SevenNet-l3i5 (machine-learned potential) gives Ba2ScN4 [I4/mmm] a polycrystalline shear modulus in the Voigt-Reuss-Hill approximation of 22.74 GPa, a Hill Young's modulus E<sub>H</sub> of 60.64 GPa, an elastic stiffness c11 of 125.2 GPa, an elastic stiffness c12 of 32.29 GPa, an elastic stiffness c13 of 32.40 GPa and an elastic stiffness c33 of 103.4 GPa.
Experiment gives TiB2 (P6/mmm) a formation enthalpy of -323.84 kJ/mol (AlB2 type, 298 K). RPA@PBEsol predicts that hexagonal titanium diboride (remark: doubtful: it includes the strain energy of another functional's geometry) has a formation energy from the elements of -1.1 eV atom⁻¹.
MACE-MPA-0 (machine-learned potential) gives Ca<sub>2</sub>BiI [Imma] a bulk elastic modulus of 31 GPa.
DFT-HSE06 gives niobium diarsenide [C2/m] (C2 starting geometry) (remark: doubtful: it includes the strain energy of another functional's geometry) a structural energy difference relative to the C2/m form of -0.07 meV per atom.
vdW-DF2 predicts that TiReSe2Te2 [C2/m] has a formation energy from the elements of -0.4 eV atom⁻¹.
DFT-PBEsol gives strontium metaborate [Cccm] an electron band mass of 0.83 m_0.
DFT-PBEsol gives MnFePtCo [Imm2] (-3.6% [100] uniaxial strain) a DOS within ~0.4 eV of E<sub>F</sub> of 1.302 states/eV per atom, a highest spin moment of any atom of 2.501 μ_B, an E(ε) − E(0) of 9.101 meV per atom and a uniaxial stress (+ tensile, − compressive) of -6.623 GPa.
DFT-HSE06 gives high-temperature La<sub>2</sub>WO<sub>6</sub> (-1.5% isotropic strain within the (001) plane) a calculated direct gap E<sub>g</sub>,dir of 4.373 eV and a hole eff. mass (directional harmonic avg.) of 2.364 m_0.
DFT-HSE06 gives PbZrO3 [Pbam] an electron band mass of 0.37 m_0.
DFT-PBEsol gives Pt<sub>3</sub>Pd<sub>2</sub>Cu [P-3m1] (P = 6 GPa) a DOS within ~0.2 eV of E<sub>F</sub> of 1.472 states/eV per atom.
MS1 predicts that GdCN<sub>2</sub>F [Cmcm] has a hole eff. mass (directional harmonic avg.) of 0.852 m_0 and a highest spin moment of any atom of 6.827 μ_B.
DFT-HSE06 gives ordered Hf<sub>0.5</sub>Ti<sub>0.5</sub>Au [C2/m] (+1.2% [100] uniaxial strain) a calculated electronic band gap of 0.0 eV.
Measurements on unstrained ZrFe2 (Fd-3m) find a volume of 14.83 Å³/atom (diffraction). DFT-PBEsol gives MgCu2-type ZrFe<sub>2</sub> (-1.5% isotropic strain within the (001) plane) a volume per atom of 14 Å^3/atom.
DFT-HSE06 gives ordered Cd<sub>0.75</sub>Mg<sub>0.25</sub>O [Cmmm] a calculated direct gap E<sub>g</sub>,dir of 1.293 eV.
DFT-r2SCAN gives Zn<sub>3</sub>SSe<sub>2</sub> [P3m1] a hole eff. mass (directional harmonic avg.) of 0.365 m_0.
MACE-MPA-0 (machine-learned potential) predicts that ordered Ba<sub>0.5</sub>Sr<sub>0.5</sub>MgSi [P4mm] (-3.6% [100] uniaxial strain) has a volume per atom of 27 Å^3/atom.
DFT-HSE06 gives MgCoIrSn [F-43m] a net spin moment of 0.4 Bohr magnetons per atom.
In the lab, ErTi2Ga4 (I4/mmm) shows a saturation moment per atom of 1.286 μB (magnetisation). DFT-PBEsol gives ErTi2Ga4 [I4/mmm] a net spin moment of 0.4 Bohr magnetons per atom.
DFT-PBEsol predicts that 2H delafossite YCuO<sub>2</sub> (-3% isotropic strain within the (0001) plane) has a photon energy at which the absorption coefficient reaches 10 μm⁻¹ of 2.881 eV, a R at 589 nm of 19.04 %, a RI at 589 nm of 2.549, an extinction coefficient at 589 nm of 0.000, a RI at 193 nm of 1.795 and an extinction coefficient at 193 nm of 0.773.
DFT-r2SCAN gives InAlNAs [Pmm2] (remark: without LO-TO splitting) an ω<sub>max</sub>(Γ) of 595 cm-1.
DFT-HSE06 predicts that Ta<sub>4</sub>W<sub>2</sub>Mo<sub>3</sub> [P-3m1] has a DOS within ~0.2 eV of E<sub>F</sub> of 0.496 states/eV per atom.
MACE-MPA-0 (machine-learned potential) predicts that WCuAl [Imma] has a volume per atom of 14 Å^3/atom.
SevenNet-l3i5 (machine-learned potential) gives Nb<sub>6</sub>NiPt [Pm-3] a polycrystalline shear modulus in the Voigt-Reuss-Hill approximation of 47.30 GPa, a Hill Young's modulus E<sub>H</sub> of 131.4 GPa, an elastic stiffness c11 of 302.4 GPa, an elastic stiffness c12 of 143.9 GPa, an elastic stiffness c44 of 33.03 GPa and an isotropic Poisson ratio (VRH) of 0.389.
DFT-PBEsol predicts that MgHg<sub>2</sub>Zn<sub>3</sub>S<sub>6</sub> [Pmm2] (P = 2 GPa) has a volume per atom of 21 Å^3/atom.